Computed values

PBE0@PBE gives an ultrathin sheet of InS a calculated band gap of 3.10 eV.
LDA predicts that Al2SbAs [P-4m2] has a transverse speed of sound in a polycrystal of 2.913 km/s and an elastic Debye temperature of 329.0 K.
LDA predicts that W₂HfTaN₄ [Cm, no. 8] has a density of states within about 0.4 eV of the Fermi level of 0.255 states/eV per atom and an energy relative to the Pmm2 order with 44% unlike pairs of -3.495 meV/atom.
Experiment gives MnBaO3 (P63/mmc) an ordered moment of 1.31 μB (for Mn, 1.7 K, neutron powder diffraction). GGA-PBEsol gives MnBaO₃ [R3m, no. 160] a largest spin moment on one atom of 2.528 μB.
MACE-MPA-0 (machine-learned potential) predicts that Ti2NiCu [P21/m] (+1.5% uniaxial strain along [001]) has a volume of 14.1 Å³ per atom.
WC gives InAg₂Au [Fm3̄m, no. 225] (at 6 GPa) a volume of 17.2 Å³ per atom.
GGA-PBEsol predicts that GeSi₂O₆ [C2, no. 5] (ε_biax = -2.4% in the (001) plane) has a longest distance from Ge to its first shell of neighbours of 1.743 Å and a strain normal to the (001) plane of 0.864 %.
GGA-PBE predicts that Ti₂SrBaO₆ [Fm3̄m, no. 225] has a volume of 12.6 Å³ per atom.
SevenNet-l3i5 (machine-learned potential) gives TiTaVC₃ [P3m1, no. 156] (remark: without LO-TO splitting) a top optical phonon of 663 cm⁻¹.
GGA-PBEsol predicts that BaSrW2O8 [I-4] (+2.25% biaxial strain in the (001) plane) has a volume of 15.9 Å³ per atom.
As measured, BN (P63/mmc) has a C44 of 7.7 GPa (hexagonal layered, inelastic x-ray scattering). GFN1-xTB (tight binding) predicts that h-BN [P6₃/mmc, no. 194] has an elastic constant C44 of 0.71 GPa.
SevenNet-0 (machine-learned potential) predicts that Zn₂CdMgO₄ [Ima2, no. 46] has an energy of formation of -1.61 eV per atom.
PET-OMat-S (machine-learned potential) gives Ni₃PtRu₃Fe [P4̄m2, no. 115] an energy of formation of 0.07 eV per atom.
In experiments on MnGeO3 (Pbca) at ambient pressure, the volume is 12.20 Å³/atom (diffraction). rigid-ion Morse (force field) predicts that MnGeO₃ [R3c, no. 161] (at 5 GPa) (remark: not the ground state; doubtful) has a volume of 9.7 Å³ per atom.
vdW-DF-C09 predicts that AlGa₂As₃ [Imm2, no. 44] (uniaxial strain ε = -0.8% along [010]) has a calculated band gap of 0.91 eV.
vdW-DF-cx gives CdSnO₂ [P4mm, no. 99] a volume of 16.8 Å³ per atom.